Calculated properties

According to DFT (PBEsol), NiCu44Ge5 (Pmm2) has an atomic volume of 11.7 Å³ per atom.

According to r2SCAN meta-GGA, Ca5Sb3 (P63/mcm, hexagonal) has an atomic volume of 31.0 Å³ per atom. In experiments on Ca5Sb3 (P63/mcm), the volume is 31.02 Å³/atom (diffraction).

According to r2SCAN+rVV10, AgCu2SbSe4 (I-42m, tetragonal) has an atomic volume of 23.8 Å³ per atom.

At the r2SCAN meta-GGA level, TiNbIr2B5 (P-3m1, trigonal) shows a total magnetic moment per atom of 0.00 Bohr magnetons per atom.

According to r2SCAN meta-GGA, Bi2MgO6 (P-31m) has a rigidity modulus of 51 GPa and an elastic modulus of 133 GPa.

At the r2SCAN meta-GGA level, Os3B4 (P63/mmc) shows a total magnetic moment per atom of 0.00 Bohr magnetons per atom.

According to r2SCAN meta-GGA, kotoite (magnesium orthoborate) has an atomic volume of 9.2 Å³ per atom. In the lab, Mg3(BO3)2 (Pnnm) shows a volume of 9.29 Å³/atom (diffraction).

At the r2SCAN meta-GGA level, Ca3ZnGe3 (C2/m, monoclinic) shows a rigidity modulus of 40 GPa and an elastic modulus of 97 GPa.